Task: estimate the PBE0@PBE result for GeSiO4 in I-4.
Answer: calculated energy gap 7.6 eV

Task: estimate the PBEsol result for ZnTe in F-43m (at 2 GPa).
Answer: a 5.996 Å, mass per unit volume 5.946 g cm⁻³, average distance from each atom to its closest neighbor 2.596 Å, shortest center-to-vertex distance in the Te coordination polyhedron 2.596 Å, longest Te–neighbour distance in the first coordination sphere 2.596 Å and volume change -3.352 %
Experiment gives ZnTe (F-43m) at ambient pressure a = 6.101 Å (powder, X-ray diffraction) and a density of 5.636 g/cm³ (300 K).

Q: What does PBE give for NaCl-type potassium hydride (fixed RbH cell) (remark: doubtful)?
A: The directionally averaged hole effective mass (harmonic mean) is 5.852 m_e.

Task: estimate the r2SCAN result for beta-AgI in P63mc (at 4 GPa) (remark: without LO-TO splitting).
Answer: top zone-centre optical mode 146 cm^-1
In experiments on AgI (P63mc), the highest zone-centre phonon is 112 cm⁻¹ (nanostructure, Raman scattering).

Q: What does r2SCAN give for sphalerite (zinc sulfide) (+2.25% shear deformation between [001] and [110])?
A: The calculated energy gap is 2.7 eV.
Measurements on unstrained ZnS (zincblende, F-43m) find a band gap of 3.54 eV (300 K, direct).

Q: What does r2SCAN give for trigonal AlTiCN in P3m1, no. 156?
A: The E_f is -1.0 eV/atom.

Task: estimate the PET-OMAD-S (machine-learned potential) result for cubic TiCu2Al in Fm-3m, no. 225.
Answer: isotropic aggregate VP 5.599 km/s, shear sound speed (polycrystalline) 2.820 km/s and Debye temperature from elastic wave velocities 398.2 K

Task: estimate the PET-OMAD-S (machine-learned potential) result for cubic Sr2ClF3 in Pn-3m, no. 224.
Answer: largest normal-mode wavenumber at the simulation cell's Brillouin-zone center 303.5 cm^-1

Task: estimate the LDA result for rhombohedral Al2NP in R3m, no. 160 ((0001) in-plane biaxial strain of -0.8%).
Answer: elastic strain energy 1.383 meV per atom and direction-averaged in-plane stress σip (positive for tension) -1.833 GPa

Task: estimate the PET-OMAD-S (machine-learned potential) result for 6H-silicon carbide in P63mc, no. 186.
Answer: E_f -0.3 eV/atom
As measured, it has a formation enthalpy of -65.2 kJ/mol, or -0.338 eV/atom (6H, 298 K).

Q: What does LDA give for trigonal ScCuS2 in P3m1, no. 156?
A: The conduction-band effective mass is 0.62 m_e.

Task: estimate the PBEsol result for rhombohedral ordered Na0.5Li0.5NbO3 in R3, no. 146.
Answer: E_f -2.6 eV/atom

Task: estimate the PET-OMat-S (machine-learned potential) result for tetragonal RuCuAl in I4mm, no. 107.
Answer: VRH shear modulus G 51.55 GPa, VRH Young's modulus 139.9 GPa, elastic tensor component C11 181.1 GPa, elastic tensor component C12 152.9 GPa, elastic tensor component C13 149.6 GPa and elastic tensor component C33 199.1 GPa

Q: What does HSE06@PBE give for trigonal InB2N3 in P3m1, no. 156?
A: The calculated direct band gap is 1.641 eV.

Q: What does PET-OMAD-S (machine-learned potential) give for rhombohedral TiNb2B6 in R-3m, no. 166?
A: The E_f is -0.9 eV/atom.

Task: estimate the PBEsol result for fluorite-type nickel disilicide (10 GPa).
Answer: resistivity ρ at 300 K 11 μΩ-cm
Experimentally, NiSi2 (Fm-3m) at ambient pressure has a resistivity of 50 μΩ cm (approximate).

Q: What does PET-OMat-S (machine-learned potential) give for hexagonal AgCu2Al in P-6m2, no. 187?
A: The E_f is 0.2 eV/atom.

Q: What does r2SCAN give for trigonal TaNb2CN2 in P3m1, no. 156?
A: The resistivity ρ at 300 K is 23 μΩ-cm.

Task: estimate the PBEsol result for MgSb2 in I4/mcm.
Answer: atomic volume 25 A^3/atom

Q: What does GFN1-xTB (tight binding) give for trigonal InGa2P2As in P3m1, no. 156 (remark: without LO-TO splitting)?
A: The top zone-centre optical mode is 357 cm^-1.

Task: estimate the MACE-MPA-0 (machine-learned potential) result for hexagonal MoAl2 in P6/mmm, no. 191.
Answer: VRH shear modulus G 55.66 GPa, VRH Young's modulus 149.7 GPa, elastic tensor component C11 234.6 GPa, elastic tensor component C12 158.0 GPa, elastic tensor component C13 72.99 GPa and elastic tensor component C33 369.6 GPa

Task: estimate the PBE result for zincblende gallium phosphide in F-43m, no. 216 (ε_biax = -2.25% in the (001) plane, all other strains zero).
Answer: directionally averaged hole effective mass (harmonic mean) 0.208 m_e, elastic strain energy 12.32 meV per atom and direction-averaged in-plane stress σip (positive for tension) -4.401 GPa
Experiment gives unstrained GaP (F-43m) a hole mass of 0.6 m_e (single value).

Q: What does PBEsol give for tetragonal LuCu2Si2 in I4/mmm, no. 139?
A: The N(E) within ~0.2 eV of EF is 0.200 states/eV per atom, the direction-averaged Drude plasma frequency is 4.860 eV, the basal-plane Drude plasma energy ħω_p is 4.978 eV, the Drude ħω_p (c-axis component) is 4.614 eV, the direction-averaged ρλ is 16.98 10⁻¹⁶ Ω m² and the (ρλ)_ab is 17.34 10⁻¹⁶ Ω m².

Q: What does LDA give for tetragonal SnSi5 in I-4m2, no. 119?
A: The calculated direct band gap is 0.304 eV.